DFT results

Compound; Symmetry; System; Theory; Remark; Result; experimental value
tetragonal PbSi₄C₅; I-4m2; -; DFT-PBEsol; doubtful; hole conductivity effective mass (directional harmonic mean) 0.555 mₑ; -
tetragonal ordered Ba₀.₅Sr₀.₅HfO₃; I-42m; -; DFT-PBE; -; volume per atom 14 Å³/atom; -
MgNiTi4O8; F-43m; -; rSCAN; doubtful: it includes the strain energy of another functional's geometry; ΔEf -2.9 eV per atom; -
CoAu3AgCd3; P4mm; -2.4% uniaxial strain along [001], other dimensions held; DFT-PBEsol; -; "electronic DOS in a window of about ±0.2 eV centered on the Fermi energy 0.552 states/eV per atom; spin polarisation in the vicinity of the Fermi level -48.28 %; highest spin magnetic moment among all atomic sites 1.466 μB"; -
monoclinic NbVW₂; P2/m; -; SevenNet-l3i5 (machine-learned potential); -; "GH 49.44 GPa; aggregate Young's modulus Y (VRH) 139.1 GPa; Voigt-Reuss-Hill Poisson ratio ν_VRH 0.407; polycrystalline P-wave velocity 4.857 km s⁻¹; polycrystalline transverse sound velocity 1.926 km s⁻¹; Debye temperature from elastic constants 258.2 K"; -
HAlO2; Pmn21; -; DFT-PBE; -; frequency of the lowest Γ-point optical mode (negative values denote imaginary frequencies) 272.9 1/cm; -
3R-TaSe₂; -; starting from R3m structure 1; rev-vdW-DF2; -; "electronic DOS in a window of about ±0.2 eV centered on the Fermi energy 0.791 states/eV per atom; ⟨vF⟩ 2.725 10⁵ m/s"; -
V2S3Se; P-6m2; +1.5% biaxial strain in the (0001) plane; PBE+D3(BJ); -; relative change in the (0001) interplanar spacing -0.697 %; -
orthorhombic ordered Sn₀.₂₅Ge₀.₅Si₀.₂₅O₂; Pmm2; -; DFT-r2SCAN; -; "mass per unit volume 6.019 g/cc; average nearest-neighbor distance ⟨dNN⟩ 1.846 angstrom; a 6.236 angstrom; unit-cell edge length b 6.370 angstrom; unit-cell parameter c 5.834 angstrom"; -
monoclinic Ti₃VSi₄; Pm; under 20 GPa pressure; DFT-PBEsol; -; volume per atom 13 Å³/atom; -
hexagonal RbCl; P6₃/mmc; -; DFT-PBE; -; volume per atom 46 Å³/atom; RbCl (Fm-3m): volume 35.63 Å³/atom (diffraction)
tetragonal Fe₂Pt; I4/mmm; -; DFT-PBEsol; -; total magnetic moment per atom 2.0 μB/atom; -
Hf₂ZrS₆; -; two-dimensional crystal, +2% in-plane biaxial strain; DFT-PBE; -; electron affinity χ 5.1 eV; -
monoclinic ordered Ge₀.₅Si₂.₅N₄; Pm; +1.5% (001) biaxial strain; GFN1-xTB (tight binding); -; "hole conductivity effective mass (directional harmonic mean) 1.808 mₑ; E(ε) − E(0) 5.168 meV/atom; average in-plane normal stress (+ tensile, − compressive) 4.687 GPa"; -
monoclinic CuZnO₂; C2/m; -; r²SCAN+D3(BJ); -; ΔEf -1.0 eV per atom; -
monoclinic ordered Ge₁.₅Si₁.₅N₄; Pm; ε_[001] = -1%, uniaxial; DFT-PBE; -; electron band mass 0.36 mₑ; -